Computed values

r2SCAN run on Cr7Ru (I4/mmm) (remark: doubtful) finished: calculated band gap = 0.00 eV
LDA run on monoclinic SiGe5N8 (No. 6) finished: calculated band gap = 2.69 eV
B3LYP run on rhombohedral TaCu3S3Te (No. 160), +2% [1-100] uniaxial strain finished: calculated band gap = 2.90 eV
N12 run on Hf4TiV (Amm2) finished: calculated band gap = 0.00 eV
PBEsol run on TaNb5C6 (Amm2) finished: calculated band gap = 0.00 eV
HSE06@PBE run on monoclinic Ga3AlP2As2 (No. 8), under 3 GPa pressure finished: calculated band gap = 1.93 eV
PBEsol run on tetragonal Cd4Sb2S (No. 139) finished: calculated band gap = 0.00 eV
OFR2 run on monoclinic Cr-Pd-Pt compound Cr2Pd3Pt5 (No. 6), (001)-layered antiferromagnetic order finished: calculated band gap = 0.00 eV
TASK run on β-acetonitrile (ethanenitrile) finished: calculated band gap = 7.91 eV
rev-vdW-DF2 run on monoclinic CaSnCl4 (calcium tin chloride) (No. 12) finished: calculated band gap = 2.93 eV
MS1 run on Zr4NbC4 (I4/m) finished: calculated band gap = 0.00 eV
PBEsol run on monoclinic Fe-Co-Pd-Ni compound FeCoPd4Ni5 (No. 8) finished: calculated band gap = 0.00 eV
rev-vdW-DF2 run on tetragonal carbon diselenide (CSe2) (No. 136), under 1.5 GPa pressure finished: calculated band gap = 1.50 eV
DD-RSH-CAM run on cytosine monohydrate (C4H7N3O2) finished: calculated band gap = 7.24 eV
HSE06 run on hexagonal lutetium monotelluride (LuTe) (No. 187) finished: calculated band gap = 0.00 eV
WC run on hexagonal cadmium(II) selenide (CdSe) (No. 194) finished: calculated band gap = 0.00 eV [lab value: CdSe (phase not stated): band gap 1.8 eV (bulk value)]
r²SCAN+SOC run on monoclinic Ti-W-Al compound Ti2WAl2 (No. 12) finished: calculated band gap = 0.00 eV
TPSS run on Zr2NiS4 (Cm), -4.5% uniaxial strain along [010] finished: calculated band gap = 0.00 eV
TM run on LaIrH6 (R-3m), on the lattice of LaCrH6 finished: calculated band gap = 2.75 eV
TM run on monoclinic Ge5Si4C3 (No. 6) finished: calculated band gap = 0.00 eV
DD-PBE0 run on rhombohedral La2MgGeO6 (No. 148), (0001) in-plane biaxial strain of -1% finished: calculated band gap = 6.46 eV
HSE06 run on orthorhombic HgCuAgGeSe4 (No. 40), -2.4% [100] uniaxial strain finished: calculated band gap = 0.00 eV
DSH run on monoclinic C3IN (No. 11), at the lattice parameters of C3BrN finished: calculated band gap = 5.06 eV
GW (G₀W₀@r²SCAN) run on Pb4CdS2Se3 (R3m), at 4 GPa finished: calculated band gap = 0.65 eV
HSE06 run on monoclinic YK2AsO4 (No. 10) finished: calculated band gap = 2.49 eV
HSE06 run on monoclinic B6As5Sb (No. 8), (001) in-plane biaxial strain of -2% finished: calculated band gap = 1.25 eV
PBE0 run on trigonal Bi3ScSb2Se9 (No. 156) finished: calculated band gap = 1.22 eV
r2SCAN run on rhombohedral In2Ga3N5 (indium gallium nitride) (No. 160), uniaxially strained by +1% along [11-20], zero transverse strain finished: calculated band gap = 0.48 eV [lab value: In2Ga3N5 (alloy, P63mc): band gap 2.05 eV (film, optical transmission)]
r²SCAN0 run on monoclinic GaNF (No. 12) finished: calculated band gap = 4.81 eV
PBEsol run on orthorhombic Pb2NiIr2Ti3Si (No. 38), at the lattice parameters of Ti3Ir2NiGa2Si finished: calculated band gap = 0.00 eV
HSE06 run on rhombohedral W2GaC (tungsten gallium carbide) (No. 166), at the lattice parameters of Nb2GaC finished: calculated band gap = 0.00 eV
MN12-SX run on tetragonal InTlPd4Hf4Sb2 (No. 82) finished: calculated band gap = 0.66 eV